compound & symmetry & case & method & remark & result & experiment \\
\hline
PdTl2Br5Cl & I4mm, no. 107 & - & HSE & - & V/N 30.9 Å³ per atom & - \\
TaNbMo2 & P4/mmm, no. 123 & - & r²SCAN+SOC & - & average DOS within approximately ±0.4 eV of the Fermi level 0.670 states/eV per atom & - \\
discandium trisulfide & Fddd, no. 70 & molybdenum-for-scandium substitution (site 1 of 2), 1 in 16 & HSE & - & computed widest gap in the density of states around EF 1.557 eV; computed HOMO-LUMO gap 1.557 eV; total spin magnetic moment of the cell 3 μ_B; highest spin magnetic moment among all atomic sites 2.171 μ_B & undoped Sc2S3 (Fddd): band gap = 2.8 eV \\
IrCuAl2 & Fm-3m, no. 225 & neutral vacancy on the aluminum sublattice, 32-atom cell & HSE & - & average DOS within approximately ±0.4 eV of the Fermi level 0.297 states/eV per atom & - \\
BaAu2GaAl & I-4m2, no. 119 & - & GGA-PBEsol & - & min. optical phonon freq. at Γ (imag. as negative) 61.81 1/cm & - \\
Mg2ZnO3(010) surface & Ama2, no. 40 & 11.9 Å film & GGA-PBEsol & - & computed energy gap 2.16 eV & - \\
CrAl & Fd-3m, no. 227 & manganese-for-chromium substitution, 1 in 16 & DFT-LDA & doubtful: the moment doesn't fit the electron count, so bands are partly filled on this k-mesh & total spin magnetic moment of the cell 0.527 μ_B; highest spin magnetic moment among all atomic sites 1.588 μ_B & - \\
Ca3MnNiO6 & R-3c, no. 167 & - & r²SCAN+rVV10 & not the ground state & highest spin magnetic moment among all atomic sites 2.571 μ_B & ordered moment = 2.2 μB (for Mn, neutron powder diffraction) \\
Ni5Si2 & P2/m, no. 10 & - & r²SCAN-L & - & average DOS within approximately ±0.4 eV of the Fermi level 0.607 states/eV per atom & - \\
beta-lithium alanate & - & - & HSE & - & computed widest gap in the density of states around EF 5.041 eV; computed HOMO-LUMO gap 5.041 eV & - \\
NbReS2Te2 & Imm2, no. 44 & - & PET-MAD-S 1.6 (machine-learned potential) & - & min. optical phonon freq. at Γ (imag. as negative) 73.47 1/cm & - \\
Pd3As & P1, no. 1 & neutral vacancy on the arsenic sublattice, 32-atom cell, Pd-rich & PET-OMat-S (machine-learned potential) & - & formation enthalpy 0.52 eV & - \\
MgPtPdGe(110) surface & F-43m, no. 216 & 4.4 Å film & HSE & - & average DOS within approximately ±0.2 eV of the Fermi level 0.382 states/eV per atom & - \\
LaCu2F6(110) surface & C2/m, no. 12 & 11.1 Å film & r²SCAN & - & surface formation energy 0.35 J/m^2 & - \\
Ti2Nb2CN3(110) surface & P4/mmm, no. 123 & 4.3 Å film & HSE & - & computed energy gap 0.00 eV & - \\
SrLa2(110) surface & I4/mmm, no. 139 & 7.9 Å film & r²SCAN+SOC & - & WF 2.67 eV & - \\
ScAg2In & Fm-3m & Cu substituting for Ag, 1 in 16 & r²SCAN+SOC & - & average DOS within approximately ±0.4 eV of the Fermi level 0.368 states/eV per atom & - \\
Sc2ZrZn & P4/mmm & (110) surface, 4.5 Å film & SevenNet-l3i5 (machine-learned potential) & - & surface formation energy 0.75 J/m^2 & - \\
La3Bi2Te & P-3m1 & - & HSE & - & average DOS within approximately ±0.4 eV of the Fermi level 0.318 states/eV per atom & - \\
In2VO5 & Cmcm & (001) surface, 15.4 Å film & HISS & doubtful: it includes the strain energy of another functional's geometry & surface formation energy 0.68 J/m^2 & - \\
Pt3Al2(10-11) surface & P63/mmc, no. 194 & 8.8 Å film & HSE & doubtful: it includes the strain energy of another functional's geometry & surface formation energy 1.70 J/m^2 & - \\
HfNbCS & P-6m2, no. 187 & tantalum-for-niobium substitution, 1 in 8 & r²SCAN & - & average DOS within approximately ±0.4 eV of the Fermi level 0.329 states/eV per atom & - \\
BaSO4 & Pnma & (100) surface, 4.4 Å film & DFT-LDA & - & computed energy gap 5.08 eV & - \\
Ca2Cu3O5(100) surface & Cmmm, no. 65 & 3.8 Å film & GGA-PBEsol & - & surface formation energy 1.19 J/m^2 & - \\